Simulation summary

formula  symmetry  theory  remark  theoretical electronic band gap [eV]  experiment
LuTeBr  P4/mmm  HSE06 hybrid DFT  -  1.13  -
Hf2SrBaTe6  Pmn21  HSE06 hybrid DFT  -  0.27  -
AlCsAs2S5  C2221  HSE06 hybrid DFT  -  3.22  -
HfSr4N4  P-1  DFT (PBE)  -  0.85  -
GaZn2Si2As5  C2  HSE06 hybrid DFT  -  1.84  -
MgCl2 (anhydrous magnesium chloride)  P-62m  HSE06 hybrid DFT  -  4.80  MgCl2 (R-3m): band gap = 7.5 eV (estimated from Cl K X-ray emission and absorption spectra)
Hg3Tl2S4  C2/c  HSE06 hybrid DFT  -  1.87  optical gap = 2.05 eV (at an unstated temperature)
ArTl2PdF6  I4/mmm  HSE06 hybrid DFT  -  2.94  -
AlOBr (aluminum oxide bromide)  Pmmn  r2SCAN+rVV10  -  4.89  -
Mo3WTa2P2  C2  DFT (PBEsol)  -  0.00  -
Be2NaRb3F8  P-3m1  HSE06 hybrid DFT  -  9.07  -
NaGeO5As  Pnma  r2SCAN meta-GGA  -  2.49  -
BaMg2P2  Pnma  r2SCAN meta-GGA  -  1.58  -
SiAs2S5  P-421m  HSE06 hybrid DFT  -  3.08  -
InCs3H6  I4/m  r2SCAN meta-GGA  -  2.36  -
SmBaLiSe3  Cmcm  DFT (PBE)  4f levels left out  1.48  -
Fe2KCsS4  P2/c  r2SCAN meta-GGA  -  1.28  -
vacancy-ordered double perovskite rubidium hexabromostannate(IV)  -  DD-r2SCANH with spin-orbit coupling  -  3.35  -
CrV2B6  P6/mmm  r2SCAN meta-GGA  -  0.00  -
Ti2CsCl7  P21/m  r2SCAN+rVV10  -  0.78  -
MoO3 (molybdic oxide)  P63  HSE06 hybrid DFT  -  3.73  MoO3 (orthorhombic layered, Pnma): band gap = 3.0 eV
PdBe2S3  P-4m2  HSE06 hybrid DFT  -  1.43  -
CsTaS3  P212121  HSE06 hybrid DFT  -  1.17  -
InNaTe2  I4/mcm  HSEsol  -  1.34  -